Calculations on demicheleite-(Br) (bismuth thiobromide) with HSE06 yield a formation energy from the elements of -0.58 eV/atom. Experimentally, it has a formation enthalpy of -168.2 kJ/mol (powder, 298 K, decomposition pressure measurements).
Calculations on rocksalt dysprosium monoarsenide with LDA yield a volume per atom of 22.8 Å^3/atom. As measured, DyAs (Fm-3m) has a volume of 24.14 Å³/atom (diffraction).
With DD-r²SCANH with spin-orbit coupling, we obtain for Sr4V2O4(Se2O5)(SeO3)4 (space group Fdd2) (on the r2SCAN structure) a calculated electronic band gap of 5.48 eV. In the lab, it shows a band gap of 2.66 eV (powder, UV-vis diffuse reflectance).
Calculations on cadmium metasilicate (space group P2₁/c, No. 14) with PBE yield a calculated E_g^dir of 2.63 eV. Experimentally, CdSiO3 (P21/c) has a band gap of 5.1 eV (powder, 10 K, synchrotron UV-VUV luminescence excitation edge).
With r²SCAN, we obtain for α-BaZn2As2 (space group Pnma) a volume per atom of 23.2 Å^3/atom. Experiment gives it a volume of 23.19 Å³/atom (diffraction).
Calculations on Bi2Mo2O9 (space group P21/c) with B3LYP yield a calculated E_g^dir of 4.53 eV. In experiments on Bi2Mo2O9 (P21/c), the optical gap is 2.7 eV (direct transition assumed, diffuse reflectance Tauc plot).
Calculations on hexagonal cadmium monosulfide with vdW-DF3-opt2 yield an elastic stiffness constant C33 of 90.0 GPa, an elastic stiffness constant C44 of 13.6 GPa and an elastic stiffness constant C66 of 14.9 GPa. Experimentally, it has a C33 of 91.83 GPa (hexagonal, single crystal, 298 K), a C44 of 15.04 GPa (hexagonal, single crystal, constant electric field) and a C66 of 16.05 GPa (hexagonal, single crystal).
Calculations on MgCu2-type cerium dialuminide with vdW-DF-cx yield an elastic stiffness constant C33 of 165 GPa, an elastic stiffness constant C44 of 41.3 GPa and an elastic stiffness constant C66 of 41.3 GPa.